Simulation summary

PET-OMat-S (machine-learned potential) predicts that disilver oxide (Cmcm) has a mean atomic volume of 16.5 Å³ per atom. In the lab, Ag2O (Pn-3m) shows a volume of 17.98 Å³/atom (diffraction).